Computed values

r²SCAN gives hexagonal Nb<sub>36</sub>N<sub>37</sub> [P-6m2, no. 187] (spin polarization neglected) an enthalpy of formation of -1.2 eV per atom. HSE06 gives Ga4SnSb2S [I-42m] a calculated minimum direct band gap of 0.74 eV and a calculated band-gap energy (incl. SOC) of 0.65 eV. r²SCAN gives hexagonal IrFe<sub>7</sub> [P-6m2, no. 187] an area fraction of {0001} facets in the Wulff shape of 0.8 %. r²SCAN predicts that monoclinic RhCu<sub>8</sub>Ag<sub>4</sub>P<sub>3</sub>S<sub>16</sub> [Cm, no. 8] has a cell volume per atom of 19 A^3/atom. r2SCAN+U gives Ni16Sn15MoO48 [P1] a ρ<sub>calc</sub> of 6.68 g/cm3 and an E<sub>compound</sub> − E<sub>competing</sub> phases of 57 meV per atom. r2SCAN+rVV10 gives the (111) face of monoclinic Cs<sub>3</sub>HTe<sub>2</sub> [P2<sub>1</sub>/c, no. 14] (remark: perhaps lowered by a distortion) a surface energy of 0.3 J/m^2. PBEsol predicts that cubic Pt<sub>3</sub>Nd [Pm-3m, no. 221] has a shear elastic modulus of 72 GPa and a Young's modulus E of 190 GPa. HSE06 predicts that monoclinic ZrCuKTe<sub>3</sub> [P2<sub>1</sub>/m, no. 11] has a calculated bandgap energy of 0.5 eV. r2SCAN+U+rVV10 gives the (010) face of monoclinic Cu<sub>2</sub>VO<sub>7</sub>P [Cc, no. 9] (remark: perhaps lowered by a distortion) a surface energy of 0.8 J/m^2. r2SCAN+U predicts that monoclinic Al<sub>7</sub>Cu<sub>4</sub>SiO<sub>16</sub> [P2/m, no. 10] has a ρ<sub>calc</sub> of 4.60 g/cm3, an E<sub>compound</sub> − E<sub>competing</sub> phases of 77 meV per atom and a Fermi-level density of states of 0.25 per eV per atom. r²SCAN gives triclinic WNa<sub>4</sub>O<sub>5</sub> [P-1, no. 2] a bulk modulus B<sub>0</sub> of 67 GPa. r²SCAN gives the (21-31) face of hexagonal Zn<sub>6</sub>Au<sub>4</sub>Ba [P-6m2, no. 187] a surface energy of 0.9 J/m^2. r2SCAN+rVV10 predicts that interstitial copper (Cu<sub>i</sub>) in orthorhombic Bi<sub>8</sub>Pd<sub>4</sub>Ca<sub>3</sub> [Pbam, no. 55] has a binding energy of a single interstitial Cu atom of -0.81 eV, a relaxation volume of one Cu interstitial of 14.1 Å3 and a ΔM<sub>tot</sub> of the cell on adding one Cu atom of 0.00 Bohr magnetons. r²SCAN gives α-Ga<sub>4</sub>GeO<sub>8</sub> [C2/m, no. 12] a depth of the hole polaron level of 1.83 eV and an E<sub>ST</sub>(h⁺) of 0.68 eV. r²SCAN predicts that the (301) face of tetragonal NbTa<sub>2</sub>B<sub>2</sub> [P4/mbm, no. 127] has a surface energy of 3.4 J/m^2. r2SCAN+rVV10 predicts that Cu2PSe3 [Imm2] has an enthalpy of formation of -0.1 eV per atom. r²SCAN predicts that huntite-type YGa<sub>3</sub>B<sub>4</sub>O<sub>12</sub> has a ρ<sub>calc</sub> of 4.62 g/cm3, an E<sub>compound</sub> − E<sub>competing</sub> phases of 5 meV per atom and an E<sub>coh</sub> of 6.17 eV per atom. r²SCAN predicts that Ca3Ga3TaSi2O14 [P321] has a shear elastic modulus of 41 GPa and a Young's modulus E of 110 GPa. r²SCAN predicts that hexagonal MnTmO<sub>3</sub> [P6<sub>3</sub>cm, no. 185] (remark: 4f moments left out) has a m<sub>net</sub> per magnetic atom (spins free to rotate) of 0.00 Bohr magnetons and a net magnetization after relaxing the spin orientations of 0.00 T. r²SCAN predicts that ScSiSe3 [P-31m] has an enthalpy of formation of -1.2 eV per atom. r2SCAN+rVV10 gives monoclinic N<sub>3</sub>SO<sub>2</sub>F [Cc, no. 9] a ρ<sub>calc</sub> of 2.18 g/cm3, an E<sub>compound</sub> − E<sub>competing</sub> phases of 343 meV per atom and an E<sub>coh</sub> of 3.94 eV per atom. r²SCAN gives the (110) face of pavonite (Bi<sub>3</sub>AgS<sub>5</sub>) a surface energy of 0.4 J/m^2. r²SCAN predicts that rhombohedral Ti<sub>4</sub>C<sub>3</sub>P [R-3m, no. 166] has a shear elastic modulus of 157 GPa and a Young's modulus E of 380 GPa. r²SCAN gives 3R-InSe an ε<sub>elec</sub> from r2SCAN of 7.22. When InSe (R3m) is measured, the electronic permittivity is 7 (layered, along c, reflectivity). r²SCAN predicts that interstitial hydrogen (H<sub>i</sub>) in orthorhombic Ba<sub>4</sub>CN<sub>4</sub> [Pnma, no. 62] has a relaxation volume of one H interstitial of 24.1 Å3 and a ΔM<sub>tot</sub> of the cell on adding one H atom of 0.00 Bohr magnetons. r2SCAN+rVV10 gives a neutral selenium-site vacancy (V<sub>Se</sub>) in monoclinic SnZnAg<sub>2</sub>SeS<sub>3</sub> [Cm, no. 8] a change in total cell magnetization due to one vacancy of 0.00 Bohr magnetons. r2SCAN+U predicts that orthorhombic V<sub>2</sub>Mn<sub>3</sub>O<sub>8</sub> [Cmce, no. 64] (remark: the magnetic order is undecided) has a maximum local magnetic moment of 4.16 Bohr magnetons, a magnetisation μ<sub>0M</sub> of 0.38 T and an E(lowest non-FM order) − E(FM) of -18 meV per magnetic atom. When it is measured, the ordered moment is 3.9 μB (for Mn, 3.04 K, neutron powder diffraction). r²SCAN gives the (110) face of orthorhombic Al<sub>4</sub>Ag<sub>4</sub>Sc<sub>3</sub> [Immm, no. 71] a surface energy of 1.3 J/m^2. r2SCAN+U gives triclinic TiRh<sub>3</sub>Fe<sub>4</sub>Zn<sub>4</sub>O<sub>16</sub> [P-1, no. 2] a maximum local magnetic moment of 4.00 Bohr magnetons, a magnetisation μ<sub>0M</sub> of 0.00 T and an E(lowest non-FM order) − E(FM) of -6 meV per magnetic atom. r²SCAN gives the (11-24) face of hexagonal ZnSrGe [P6<sub>3</sub>/mmc, no. 194] an E<sub>vac</sub> − E<sub>VBM</sub> of 3.5 eV. r2SCAN+rVV10 gives a neutral cadmium-site vacancy (V<sub>Cd</sub>) in tetragonal BeCd<sub>3</sub>S<sub>4</sub> [I-42m, no. 121] a change in total cell magnetization due to one vacancy of 0.00 Bohr magnetons. r²SCAN predicts that the (310) surface of Sc2Au2Sn [P4/mbm] has a surface energy of 1.2 J/m^2.